Calculated properties

We ran r2SCAN meta-GGA on hexagonal TiIn (P-6m2) and found that its net magnetic moment μ is 0.56 μB/atom.
When an orthorhombic Ti$_2$N$_2$O(110) slab (Cmc2$_1$) (film 10.4 angstroms in thickness) is calculated with DFT (PBE) (remark: doubtful: the cells may differ in a second way, such as a distortion that only some of them made, so their differences needn't come from the stated change), the valence band maximum below the vacuum level is 3.76 eV.
We ran DFT (PBEsol) on the neutral Se self-interstitial in rhombohedral NaH$_6$Al$_3$Se$_2$O$_{14}$ (R-3m) (26-atom host supercell, chemical potentials taken from the elemental phases) and found that its E$_f$ is 2.96 eV.
When a chalcopyrite-type ZnSiP$_2$(110) slab (film 9.6 angstroms in thickness) is calculated with HSE06@PBE, the calculated band gap is 1.67 eV. In the lab, bulk ZnSiP2 (I-42d) shows a band gap of 2.07 eV (experimental pseudodirect gap quoted from Landolt-Börnstein).